Computed values

According to DFT-r2SCAN, intermetallic Mn2Fe5Co3 in #10 has a magnetization M of 2.37 μ_B/atom.
At the AM05 level, CrRu2ZnN in P4/mmm shows a magnetization M of 0.44 μ_B/atom.
According to PBE+U, potassium nickel zinc fluoride (K3Ni2ZnF9) in #194 has a magnetization M of 0.27 μ_B/atom.
At the DFT-r2SCAN level, barium manganese oxide (BaMn3O4) in #65 (remark: doubtful) shows a magnetization M of 1.40 μ_B/atom.
Measurements on Co2Sn (P63/mmc) find a saturation moment per atom of 0.2667 μB (polycrystal, 10 K, magnetometry). According to DFT-PBEsol, intermetallic Co2Sn in #194 has a magnetization M of 0.39 μ_B/atom.
According to WC, iron silver fluoride (FeAg3F7) in #65 (under +1.8% shear between [100] and [001]) has a magnetization M of 0.36 μ_B/atom.
According to DFT-r2SCAN, yttrium cobalt nickel silicide (Y2CoNi4Si3) in #115 (remark: doubtful) has a magnetization M of 0.24 μ_B/atom.
At the DFT-PBEsol level, osmium thallium bromide (OsTlBr6) in #166 (+1.5% [11-20] uniaxial strain) shows a magnetization M of 0.00 μ_B/atom.